Simulation summary

According to EAM (force field), TiAlCoCu2 (Cmcm, no. 63) has a maximum phonon frequency at Γ (simulation cell) of 302.8 1/cm.

According to PBEsol+DMFT, Cu2CrS4 (P-42m, no. 111) has a largest long-lived d-shell local moment in the paramagnetic state of 0.065 μ_B and a maximum equal-time d-shell moment of 1.860 μ_B.

According to BLYP, CsRbAgP (Ama2, no. 40) has a volume per atom of 36.4 A^3/atom.

According to rMS-RPBEl, the (0001) surface of Ca4Zn2Al (R-3m) (8.4 Å film) has a N(E) within ~0.2 eV of EF of 0.607 states/eV per atom.

According to PBEsol, a neutral Ca-on-Bi antisite (site 1 of 2) in Ca3BiO6 (R-3, no. 148) (simulation box of 40 atoms) has a N(E) within ~0.4 eV of EF of 1.046 states/eV per atom.

At the vdW-DF3-opt2 level, ordered Sb2Se0.5S0.5Te2 (Pm, no. 6) shows a calculated energy gap of 0.16 eV.

According to HSE06, the (11-20) surface of Hf4SnC2Se (P-6m2) (8.4 Å film) has a calculated energy gap of 0.00 eV.

According to PBEsol, the (110) surface of Ir3Ga2Al (P4/mmm, no. 123) (8.5 Å thick) has an electron work function of 5.11 eV.

At the TM level, the (110) surface of Pd8Si2S (C2/m, no. 12) (3.8 Å thick) shows a N(E) within ~0.2 eV of EF of 0.496 states/eV per atom.

According to r2SCAN+SOC, a Li-on-Pd substitution in Pd2AuAl (P4/mmm, no. 123) (sublattice concentration 1/16) (remark: doubtful: it includes the strain energy of another functional's geometry) has an energy of substitution of 0.25 eV.

According to LDA, HfH2Se2 (C2/m, no. 12) (remark: doubtful) has an average electron effective mass of 0.49 m_0.

At the PBEsol level, In substituting for Hf (8-fold site) in Hf3GeO8 (I-42m) (1 in 12) (remark: doubtful) shows a total spin moment per cell of 0.235 μ_B and a maximum local spin moment of 0.015 μ_B.

At the r2SCAN level, Ca3YIn12 (P4/mmm, no. 123) (remark: doubtful) shows a N(E) within ~0.4 eV of EF of 0.446 states/eV per atom.

At the PBEsol level, Mg4TaNbO9 (P3c1) shows a formation energy per atom of -2.89 eV atom⁻¹.

At the PET-OMAD-S (machine-learned potential) level, Ba5Se4Te (Immm) (remark: without LO-TO splitting) shows a maximum zone-center phonon frequency (no LO-TO splitting) of 144 1/cm.

At the r2SCAN level, Hf6CN5 (P2/m, no. 10) shows a unit-cell parameter a of 4.541 Å, a lattice constant b of 4.541 Å and a lattice constant c of 7.199 Å.

At the HSE06 level, the (110) surface of Hf2MnIr (P4/mmm, no. 123) (11.2 Å thick) shows a calculated energy gap of 0.00 eV.

According to PBEsol, a N-on-C substitution in La5Pb3C (P6_3/mcm, no. 193) (sublattice concentration 1/4) has a N(E) within ~0.4 eV of EF of 0.913 states/eV per atom.

At the PBEsol level, a neutral Ge-on-Pt antisite (5-fold site) in La2Pt3InGe4 (P-4m2, no. 115) (30-atom supercell, referenced to the pure elements) shows an E_f of 1.84 eV.

At the HSE06 level, SrNiF4 (Cmc2_1, no. 36) (remark: not the ground state) shows a unit-cell parameter a of 3.997 Å, a lattice constant b of 14.59 Å, a lattice constant c of 5.632 Å, a mass density of 4.497 g/cm³, a mean nearest-neighbor separation of 2.071 Å and a min. internuclear distance of 1.976 Å. Experiment gives it a = 3.935, b = 14.435, c = 5.653 Å (X-ray diffraction, on the paper's own axes).

According to MS-PBEl, the (101) surface of YbPb (P4/mmm) (13.8 Å film) has an electron work function of 3.41 eV.

According to PET-OMat-S (machine-learned potential), a neutral N-on-Zn antisite in V2ZnN (P6_3/mmc, no. 194) (32-atom supercell, referenced to the pure elements) has an E_f of 1.14 eV.

At the HSE06+D3(BJ) level, ordered HfTaS0.5Se3.5 (P3m1, no. 156) shows a N(E) within ~0.4 eV of EF of 0.298 states/eV per atom.

According to HSEsol, an I-on-Te substitution in ZrInTe (P4/nmm, no. 129) (sublattice concentration 1/8) has a N(E) within ~0.4 eV of EF of 0.347 states/eV per atom.